Computed values

Compound & Space group & Case & expt. & Theory & Remark & Result \\
\hline
monoclinic SnGeS2 & #8 & - & - & PBEsol & doubtful & shear modulus (Hill average) 30.34 GPa; Young's modulus (Hill average) 75.56 GPa; Poisson's ratio (Hill average) 0.245; longitudinal speed of sound in a polycrystal 4.267 km/s; transverse speed of sound in a polycrystal 2.478 km/s; elastic Debye temperature 294.6 K \\
monoclinic ZrTi5N6 & #12 & - & - & PET-OMAD-S (machine-learned potential) & - & shear modulus (Hill average) 147.2 GPa; Young's modulus (Hill average) 368.8 GPa \\
orthorhombic Ti2MoN3 & #71 & - & - & SevenNet-l3i5 (machine-learned potential) & - & shear modulus (Hill average) 75.51 GPa; Young's modulus (Hill average) 206.1 GPa \\
cubic Ba2SbTaO6 & #225 & - & - & LDA & - & shear modulus (Hill average) 63.11 GPa; Young's modulus (Hill average) 166.4 GPa; elastic constant C11 278.9 GPa; elastic constant C12 90.14 GPa; elastic constant C44 47.96 GPa \\
trigonal In5ScN6 & #157 & with the lattice vectors of In5AlN6 & - & PBEsol & - & shear modulus (Hill average) 46.20 GPa; Young's modulus (Hill average) 127.2 GPa; elastic constant C11 240.2 GPa; elastic constant C12 149.1 GPa; elastic constant C13 133.2 GPa \\
Ta3B2Si & P-3m1 & - & - & PET-OMAD-S (machine-learned potential) & - & shear modulus (Hill average) 63.26 GPa; Young's modulus (Hill average) 170.9 GPa; elastic constant C11 296.2 GPa; elastic constant C12 131.2 GPa; elastic constant C13 169.9 GPa; elastic constant C33 205.2 GPa \\
rock-salt cesium bromide & - & - & CsBr (CsCl type, Pm-3m): longitudinal speed of sound 2.478 km/s (single crystal, 298 K, Hill average of single-crystal constants, ultrasonic pulse); CsBr (Pm-3m): Young's modulus 22.7 GPa (polycrystal, 260 K, Hill average computed from single-crystal elastic constants), Poisson's ratio 0.257 (polycrystal, 300 K, Hill average computed from single-crystal elastic constants); CsBr (cubic, Pm-3m): shear modulus 8.8 GPa (polycrystal, 293 K) & PBEsol & - & shear modulus (Hill average) 5.69 GPa; Young's modulus (Hill average) 14.83 GPa; energy relative to the CsCl type structure -5.49 meV/atom; Poisson's ratio (Hill average) 0.304; longitudinal speed of sound in a polycrystal 2.308 km/s \\
LiMgNdHg & F-43m & - & - & PET-OMat-S (machine-learned potential) & not the ground state & shear modulus (Hill average) 9.56 GPa; Young's modulus (Hill average) 26.51 GPa; elastic constant C11 44.43 GPa; elastic constant C12 36.22 GPa; elastic constant C44 16.64 GPa; Poisson's ratio (Hill average) 0.387 \\
tetragonal Zn4HgS5 & #119 & - & - & Stillinger-Weber (force field) & - & shear modulus (Hill average) 20.71 GPa; Young's modulus (Hill average) 56.88 GPa; elastic constant C11 104.0 GPa; elastic constant C12 55.28 GPa; elastic constant C13 62.92 GPa; elastic constant C33 102.2 GPa \\
tetragonal Sr2AlFeO6 & #123 & - & - & PET-OMat-S (machine-learned potential) & - & shear modulus (Hill average) 80.87 GPa; Young's modulus (Hill average) 199.5 GPa; elastic constant C11 229.5 GPa; elastic constant C12 72.69 GPa; elastic constant C13 75.74 GPa; elastic constant C33 216.5 GPa \\
zinc-blende GaN & F-43m & - & C11 285 GPa (4.7 K, picosecond acoustics); GaN (F-43m): Young's modulus 293 GPa (film, Berkovich nanoindentation), C12 149 GPa (film, 515 nm, 295 K, surface Brillouin scattering), C44 157.7 GPa (film, 515 nm, 295 K, surface Brillouin scattering); GaN (P63mc): shear modulus 123 GPa (isotropic average of measured elastic constants) & PBE & - & shear modulus (Hill average) 100.8 GPa; Young's modulus (Hill average) 252.5 GPa; elastic constant C11 250.1 GPa; elastic constant C12 129.6 GPa; elastic constant C44 142.3 GPa \\
orthorhombic TaRh2CuAl8 & #65 & - & - & MACE-MPA-0 (machine-learned potential) & - & shear modulus (Hill average) 52.46 GPa; Young's modulus (Hill average) 136.8 GPa \\
cubic potassium tantalate & - & - & shear modulus 124 GPa, Young's modulus 316 GPa, Poisson's ratio 0.27 & PBEsol & - & shear modulus (Hill average) 128.9 GPa; Young's modulus (Hill average) 319.1 GPa; highest zone-centre vibration of the computed cell 917.0 cm⁻¹; Poisson's ratio (Hill average) 0.238; longitudinal speed of sound in a polycrystal 7.302 km/s; transverse speed of sound in a polycrystal 4.280 km/s \\
Zr4LiAlC2 & P-6m2 & - & - & PET-OMat-S (machine-learned potential) & - & shear modulus (Hill average) 33.01 GPa; Young's modulus (Hill average) 84.83 GPa; elastic constant C11 195.4 GPa; elastic constant C12 57.42 GPa; elastic constant C13 23.80 GPa; elastic constant C33 72.21 GPa \\
zinc-blende gallium phosphide & - & - & shear modulus 56.5 GPa, Young's modulus 139 GPa (polycrystal, 298 K), C11 140.5 GPa (zinc blende, 300 K), C12 62.03 GPa (zinc blende, 300 K), C44 70.47 GPa (zincblende, single crystal, 300 K, n-type, 1-8e16 cm-3) & LDA & - & shear modulus (Hill average) 56.39 GPa; Young's modulus (Hill average) 139.9 GPa; elastic constant C11 142.8 GPa; elastic constant C12 63.46 GPa; elastic constant C44 71.38 GPa \\
MgAgAs-type ScAuSn & - & - & - & PBE & - & shear modulus (Hill average) 44.25 GPa; Young's modulus (Hill average) 114.1 GPa; elastic constant C11 133.0 GPa; elastic constant C12 69.00 GPa; elastic constant C44 54.97 GPa; Poisson's ratio (Hill average) 0.289 \\
HfZr3S8 & Amm2 & - & - & SevenNet-0 (machine-learned potential) & - & shear modulus (Hill average) 19.38 GPa; Young's modulus (Hill average) 55.08 GPa; Poisson's ratio (Hill average) 0.421; longitudinal speed of sound in a polycrystal 5.468 km/s; transverse speed of sound in a polycrystal 2.023 km/s; elastic Debye temperature 249.0 K \\
rhombohedral InGaAl2O6 & #146 & - & - & MACE-MPA-0 (machine-learned potential) & - & shear modulus (Hill average) 98.39 GPa; Young's modulus (Hill average) 252.1 GPa; elastic constant C11 364.5 GPa; elastic constant C12 155.0 GPa; elastic constant C13 102.9 GPa; elastic constant C33 297.5 GPa \\
Fe9Pt2Pd & P4/mmm & - & - & EAM (force field) & - & shear modulus (Hill average) 32.97 GPa; Young's modulus (Hill average) 92.17 GPa; elastic constant C11 177.2 GPa; elastic constant C12 136.6 GPa; elastic constant C13 148.2 GPa; elastic constant C33 148.2 GPa \\
orthorhombic Ga3P2As & #44 & with the lattice vectors of In3P2As & - & GFN1-xTB (tight binding) & - & shear modulus (Hill average) 25.96 GPa; Young's modulus (Hill average) 59.48 GPa; Poisson's ratio (Hill average) 0.145; longitudinal speed of sound in a polycrystal 4.201 km/s; transverse speed of sound in a polycrystal 2.706 km/s; elastic Debye temperature 294.8 K \\
In4Ga2N3As3 & Cm & - & - & PET-OMAD-S (machine-learned potential) & - & shear modulus (Hill average) 30.08 GPa; Young's modulus (Hill average) 80.64 GPa; Poisson's ratio (Hill average) 0.340; longitudinal speed of sound in a polycrystal 4.494 km/s; transverse speed of sound in a polycrystal 2.211 km/s; elastic Debye temperature 274.8 K \\
monoclinic MnFe2CoPt2 & #10 & - & - & PET-OMat-S (machine-learned potential) & - & shear modulus (Hill average) 59.01 GPa; Young's modulus (Hill average) 160.3 GPa \\
tetragonal Al5As2Sb3 & #119 & - & - & SevenNet-l3i5 (machine-learned potential) & - & shear modulus (Hill average) 21.06 GPa; Young's modulus (Hill average) 56.19 GPa; elastic constant C11 83.66 GPa; elastic constant C12 35.02 GPa; elastic constant C13 46.83 GPa; elastic constant C33 83.88 GPa \\
monoclinic Na2CoSiO4 (sodium cobalt silicate) & #12 & - & - & PET-OMat-S (machine-learned potential) & - & shear modulus (Hill average) 82.12 GPa; Young's modulus (Hill average) 200.8 GPa; Poisson's ratio (Hill average) 0.223; longitudinal speed of sound in a polycrystal 7.466 km/s; transverse speed of sound in a polycrystal 4.459 km/s; elastic Debye temperature 684.2 K \\